Computed values

GaInS<sub>3</sub> in P6<sub>1</sub>, No. 169, (0001)-plane biaxial strain: -2% by HSE06 → computed band gap 3.3 eV; vs measured: unstrained GaInS3 (P61): band gap 2.73 eV (imaging spectroscopic ellipsometry)
SnRaCl<sub>6</sub> in R-3, No. 148 by r²SCANh → computed band gap 4.0 eV
ZrNi2Si2 in I4/mmm, +1% biaxial strain in the (001) plane by TM → computed band gap 0.0 eV
Bi<sub>2</sub>Ba<sub>2</sub>O<sub>5</sub> in Ima2, No. 46, (001)-plane biaxial strain: -1.5% by LDA → computed band gap 1.7 eV
Cd3ZnSTe3 in R3m by r²SCANh → computed band gap 1.2 eV
Pd<sub>8</sub>PtBa<sub>3</sub> in R-3m, No. 166, with the lattice vectors of Ca<sub>3</sub>PtPd<sub>8</sub> by HSE06 → computed band gap 0.0 eV
RhKF<sub>6</sub> in R-3, No. 148, (10-10) biaxial strain, ε<sub>∥</sub> = +2%, ε<sub>⊥</sub> = 0 by HSE06 (remark: doubtful: the cells may differ in a second way, such as a distortion that only some of them made, so their differences needn't come from the stated change) → computed band gap 1.9 eV
KFr<sub>3</sub>Br<sub>4</sub> in Cmmm, No. 65, [010] axis strained by +3%, remaining dimensions unchanged by DD-r²SCANH → computed band gap 6.7 eV